Computed values

Ruddlesden-Popper Sr2TiO4 (No. 139), temperature: 300; Boltzmann equation in r²SCAN; r2SCAN BTE lattice thermal conductivity at 300 K, averaged over x, y and z: 6.07 W/(m·K); κ_lat along the lowest-conductivity axis (T = 300 K, BTE, r²SCAN): 5.06 W/(m·K); ratio of maximum to minimum directional lattice thermal conductivity at 300 K from the Boltzmann transport equation with the r2SCAN functional: 1.30; average frequency-normalised phonon linewidth at 300 K (Boltzmann transport, r2SCAN): 3.61 %; off-diagonal share of the lattice thermal conductivity at 300 K from r2SCAN Boltzmann transport: 8.23 %; vs observed: Sr2TiO4 (I4/mmm): thermal conductivity = 2.9 W/(m K) (film, 200 nm, along c, 295 K, time-domain thermoreflectance)
Fe1 Ga1 La2 O6 (No. 14), (111) surface; the study of adsorption in HSE06 (starting from r²SCAN's structures); energy of adsorption of OH from the Heyd–Scuseria–Ernzerhof (HSE06) functional: 0.41 eV
Y2BeC2 (I4/mmm); r²SCAN+rVV10; cell volume per atom: 15.3 Å³/atom
Pt2Sb3Te (P-3m1), (0001) surface, slab: large; RPBE; O adsorption energy (RPBE): 1.47 eV
CaLaCu4 (Imm2), no spin; r2SCAN meta-GGA; formation energy per atom: -0.14 eV per atom
Cl6 Cs2 S1 (No. 225); r²SCAN+rVV10; total magnetic moment per atom: 0.00 μB/atom
Na1 S5 Sc4 (No. 71); r2SCAN meta-GGA; formation energy per atom: -2.06 eV per atom
B3 Cr1 Mn1 (No. 63); r2SCAN meta-GGA; crystal density: 5.78 g cm⁻³; decomposition energy (negative if stable): -4 meV/atom; energy of cohesion: 5.46 eV per atom; total density of states (TDOS) at E_F: 0.34 per eV per atom
pyrochlore Sc2Si2O7 (Fd-3m), interstitial H; r²SCAN, against HSE06's band edges; defect donor level below the conduction band edge: 1.83 eV; depth of the defect's deepest level from the nearer band edge: 1.83 eV; acceptor ionization energy: 3.85 eV; E_f(H_i⁺) at the VBM referenced to H2(g): -1.05 eV
Ba2 Ga1 Te5 Y1 (No. 36); r²SCAN+rVV10; bulk modulus B_0: 33 GPa
BiIn2Te3 (Immm); r²SCAN+rVV10; equilibrium crystal shape (ECS) elongation: 1.06; flatness of the equilibrium crystal shape: 1.037; area-weighted mean surface energy from the Wulff construction: 0.39 J/m2; nanoparticle formation energy (size 5 nm): -0.214 eV per atom; equilibrium crystal shape (ECS) sphericity Ψ: 0.95
PdAu2Te6 (P-31m), (11-20) surface; r²SCAN+rVV10; work function φ: 4.74 eV
Be1 Cd4 Se5 (No. 82); HSE06 hybrid DFT; calculated E_g (direct): 1.92 eV; calculated band gap with SOC: 1.78 eV; crystal density: 5.44 g cm⁻³; decomposition energy (negative if stable): 23 meV/atom
As4 Sr3 (No. 43); DD-r²SCANH with spin-orbit coupling; calculated energy band gap: 1.26 eV
Zn2Si2As3P (C2); HSE06 hybrid DFT; formation energy per atom: -0.30 eV per atom
Ag2Zn(CO3)2 (R-3), B on C's site; r²SCAN, against HSE06's band edges; acceptor ionization energy: 1.30 eV; depth of the defect's deepest level from the nearer band edge: 1.30 eV
DyFe2Al2B (P4/mmm); r2SCAN meta-GGA (remark: 4f moments left out); largest local moment: 1.78 μ_B; μ_0M: 0.00 T; abs((N_↑ − N_↓)/(N_↑ + N_↓)) at E_F: 0.00 %; energy advantage of parallel spin alignment over the best alternative arrangement: -59 meV per magnetic atom
As7 Ca2 Ni12 (No. 174), (10-10) surface, slab: large; r2SCAN meta-GGA; E_ad of H using r²SCAN: -0.64 eV; CH3 adsorption energy (r2SCAN): 0.36 eV; E_ads(H) − E_ads(CH3) (r²SCAN): -1.00 eV
Cu1 O2 Rb1 (No. 63); the study of doping limits (r²SCAN, against HSE06's band edges); depth of the n-type pinning level below the bottom of the conduction band: -0.82 eV; p-type doping limit relative to the valence band maximum: 1.14 eV
AgHgBr3 (P21/m), (010) surface; r²SCAN+D4 (remark: may be polar); E_surf: 0.30 J/m2
Ga15 Si8 Te8 W1 (No. 5); r²SCAN+rVV10; crystal density: 5.04 g cm⁻³; decomposition energy (negative if stable): 178 meV/atom; energy of cohesion: 3.58 eV per atom
Al1 As7 S48 Sb24 (No. 8); r²SCAN+D4; formation energy per atom: -0.29 eV per atom
K2SnSe3 (P-1); DD-r²SCANH with spin-orbit coupling; calculated energy band gap: 3.35 eV
Mo1 Se36 W17 (No. 187); HSE06+D3; cell volume per atom: 18.9 Å³/atom